SrZnSbI (R-3m, #166) | r2SCAN+rVV10 | electron mass (in the ab plane): 0.064 m_e
SrIr2Sn2 (I4/mmm, #139), recoil-free γ-ray resonance absorption by iridium-193 | r²SCAN | isomer shift against Ir metal (Ir): 0.91 mm/s
CsMg3ZnAs3 (Pmm2, #25) | r2SCAN+rVV10 | hole mass (along a): 1.0 m_e | hole mass (along c): 1.3 m_e | hole mass (along b): 2.2 m_e
Sc6TeSe2S3 (C2/m, #12) | r²SCAN | volume: 19.8 Å³ per atom
Sc6AgGa5 (Cmmm, #65) | r²SCAN | electrons per atom (filled shells, Sc 3d): 1.9 | band centre from the Fermi level (filled shells, Sc 3d): -1.90 eV | electrons per atom (filled shells, Ag 4d): 9.7 | band centre from the Fermi level (filled shells, Ag 4d): -5.37 eV | electrons per atom (filled shells, Ga 4s): 1.2 | band centre from the Fermi level (filled shells, Ga 4s): -6.66 eV
Sr2GaTaO6 (C2/m, #12) | r²SCAN | volume: 12.3 Å³ per atom; vs expt.: Sr2GaTaO6 (I4/m): volume = 12.27 Å³/atom (298 K, diffraction)
La6CoIrPt2 (R3, #146) | r²SCAN | nearest neighbours (La–Co): 2.79 Å | nearest neighbours (La–Ir): 2.87 Å | nearest neighbours (La–Pt): 2.97 Å
TiP2S6 (R3) | r2SCAN+rVV10 | electron mass (in the ab plane): 3.2 m_e | electron mass (along c): 2.9 m_e
CaSnSeS (Pmm2, #25) | r2SCAN+rVV10 shifted to the HSE06 gap | calculated onset above band gap: 0.19 eV | onset of direct absorption at 10 per μm: 1.29 eV | direct absorption at 589 nm: 37 per μm | efficiency of an ideal solar cell 0.5 μm thick by direct absorption: 2.1 %
InNbSeS (P3m1, #156) | r²SCAN | resistivity times mean free path along worst axis: 36.7 ×10⁻¹⁶ Ω m²
PdZn3 (Pmmn, #59) | r²SCAN | mean Bader charge (Pd): -0.68 e | mean Bader charge (Zn): 0.23 e
V2O3 (P-1) | r2SCAN+U shifted to the HSE06 gap | refractive index at long wavelengths: 2.33 | electronic permittivity: 5.44 | refractive index at 589 nm: 2.55 | birefringence at long wavelengths: 0.299 | birefringence at 589 nm: 0.514 | onset of direct absorption at 1 per μm: 2.46 eV